Computed values

AuPS2 [Cm], +1.6% uniaxial strain along [001] by PET-OMAD-S+D3(BJ) (machine-learned potential) => volume 19.6 Å³ per atom
AuCuV2 [P4mm, #99] by rev-vdW-DF2 => volume 14.1 Å³ per atom
Ge2S2SeTe [P3m1] by r2SCAN+rVV10 => volume 22.5 Å³ per atom
La3SbBi2 [P-3m1] by r2SCAN+SOC => volume 36.2 Å³ per atom
CSn3 [P6_3mc, #186] by PET-MAD-S 1.6 (machine-learned potential) => volume 24.0 Å³ per atom
SiSe2 [C2/c] by HSE06+D3 => volume 29.9 Å³ per atom [observed: SiSe2 (Ibam): volume 28.25 Å³/atom (diffraction)]
lanthanum tantalate (LaTaO4) [I4_1/amd, #141] by r2SCAN+D3(BJ) => volume 16.4 Å³ per atom [observed: LaTaO4 (Cmc21): volume 13.70 Å³/atom (diffraction)]
S3Se3Sn2Zr [P3m1, #156], under 2 GPa pressure by HSE06+D3(BJ) => volume 21.9 Å³ per atom